[r²SCAN+rVV10] NbNi [P4/nmm]: cell volume per atom = 14.3 Å³/atom
[PBEsol] Mg2PbSiAs4 [I-4, no. 82] (remark: doubtful): static dielectric constant = 17.5
[PBEsol] ZrRuRhGa [F-43m, no. 216] (remark: doubtful): intrinsic resistivity at 300 K = 14.9 μΩ·cm
[HLE17] CaMg3Ta2N6 [P1, no. 1] (remark: doubtful): direction-averaged hole mass m_h (harmonic mean) = 2.789 m_e
[r2SCAN] SnFe3Ge2 [P6/mmm, no. 191]: ΔH_f = 0.05 eV atom⁻¹
[MACE-MPA-0 (machine-learned potential)] CuAg2 [Fmmm, no. 69] (remark: doubtful: the cells may differ in a second way, such as a distortion that only some of them made, so their differences needn't come from the stated change): cell volume per atom = 16.0 Å³/atom
[r²SCAN+D3(BJ)] ordered In0.6Ga0.4P0.4Sb0.6 [C2, no. 5]: frequency of the lowest Γ-point optical mode (negative values denote imaginary frequencies) = 61.31 1/cm
[PBEsol] Ba4CoCuO6 [C2/m] (remark: without LO-TO splitting): highest Γ-point phonon frequency = 628 1/cm
[PET-OMAD-S (machine-learned potential)] GePtS3Se [C2/m, no. 12]: cell volume per atom = 20.2 Å³/atom
[PET-OMat-S (machine-learned potential)] CoMo [Pm-3m] (remark: not the ground state): cell volume per atom = 13.5 Å³/atom
[AM05] ordered Ta2W0.5Mo0.5Cu [Amm2, no. 38]: near-Fermi-level density of states (DOS, window half-width ≈ 0.2 eV) = 0.772 states/eV per atom
[PBE0] PbSnS2 [P63mc, no. 186]: calculated bandgap energy = 1.78 eV [measured: PbSnS2 (Pnma): optical gap 1.05 eV]
[r2SCAN] Ga3AlAsSb3 [Pmm2]: frequency of the lowest Γ-point optical mode (negative values denote imaginary frequencies) = 57.15 1/cm
[r2SCAN] Hf2MoPd [P4/mmm, no. 123]: cell volume per atom = 18.1 Å³/atom
[MACE-MPA-0 (machine-learned potential)] Ba2IrNiO6 [Fm-3m]: bulk modulus B_0 = 122 GPa
[PBEsol] SnGeSi [P3m1], +1% biaxial strain in the (0001) plane: cell volume per atom = 25.9 Å³/atom
[HSE06] CdAlAsS [R3m, no. 160]: calculated smallest direct gap = 2.145 eV, direction-averaged hole mass m_h (harmonic mean) = 0.287 m_e
[r2SCAN] zinc gallium oxide (ZnGa2O4) [Imma, no. 74]: ΔH_f = -1.95 eV atom⁻¹
[LDA] K2SnSeTe [P21/m, no. 11]: conduction-band effective mass = 0.31 m_e
[DD-RSH-CAM] 33R-SiC [R3m], +3% biaxial strain in the (0001) plane (remark: doubtful: the result may have an error that comes from the set-up or the analysis): calculated smallest direct gap = 5.242 eV [measured: unstrained SiC (3C, F-43m): smallest direct gap 5.8 eV (X5v-X1c critical point transition, assigned with band calculation, reflectivity)]
[LDA] BaSrAuP [F-43m, no. 216]: frequency of the lowest Γ-point optical mode (negative values denote imaginary frequencies) = 72.33 1/cm
[HSE06] HfNiBi [F-43m, no. 216], +3% biaxial strain in the (110) plane: frequency of the lowest Γ-point optical mode (negative values denote imaginary frequencies) = 118.6 1/cm
[HLE16] ordered Cd0.6Hg0.4Se0.4Te0.6 [R3m, no. 160] (remark: doubtful: the gap is so narrow that the bands may be inverted): direction-averaged hole mass m_h (harmonic mean) = 0.154 m_e
[PBEsol] ordered Ta1.5Nb0.5HfC3 [P3m1, no. 156]: bulk modulus B_0 = 308 GPa
[PBEsol] B1 zirconium mononitride, +3% biaxial strain in the (111) plane, other dimensions held: near-Fermi-level density of states (DOS, window half-width ≈ 0.2 eV) = 0.344 states/eV per atom, Fermi-surface average of v_F = 9.724 10⁵ m/s, intraband plasma frequency ω_p (isotropic average) = 8.448 eV, ħω_p,ab = 8.428 eV, intraband plasma energy for polarisation parallel to the c axis = 8.487 eV, ρ × λ (directional average) = 6.925 10⁻¹⁶ Ω m² [measured: ZrN (Fm-3m): plasma energy 7.66 eV (film, 295 K, Drude-Lorentz fit to published optical spectra), plasma energy 8.08 eV (film, Drude-Lorentz fit to a published dielectric function)]
[optB88-vdW] manganese(II) telluride (MnTe) [F-43m, no. 216] (remark: not the ground state): cell volume per atom = 31.6 Å³/atom [measured: MnTe (P63/mmc): volume 26.62 Å³/atom (diffraction)]
[r2SCAN] CaCu3Si [I4mm, no. 107], on the lattice of CaPt3Si: intrinsic resistivity at 300 K = 26.5 μΩ·cm
[LDA] NiCuAl [Cmcm]: near-Fermi-level density of states (DOS, window half-width ≈ 0.2 eV) = 0.278 states/eV per atom
[HSE06] BaMgCdGe2 [F222, no. 22]: calculated bandgap energy = 0.00 eV
[PBEsol] GaSnO2 [R-3m]: elastic stiffness c33 = 357.7 GPa, elastic stiffness c44 = 28.27 GPa, intraband plasma frequency ω_p (isotropic average) = 6.385 eV, ħω_p,ab = 7.698 eV, ρ × λ (directional average) = 16.75 10⁻¹⁶ Ω m², in-plane ρλ product = 11.63 10⁻¹⁶ Ω m²
[r2SCAN] Lu2AsBi [R-3m], +2.4% biaxial strain in the (0001) plane: cell parameter a = 4.269 Å, c-axis lattice parameter = 20.41 Å, theoretical density = 9.800 g/cm³, mean nearest-neighbour distance = 2.954 Å, shortest As nearest-neighbour distance = 2.910 Å, longest As–neighbour distance in the first coordination sphere = 2.910 Å
[optB88-vdW+U] vanadium(IV) telluride (VTe2) [P-6m2, no. 187]: largest on-site spin moment = 1.890 μ_B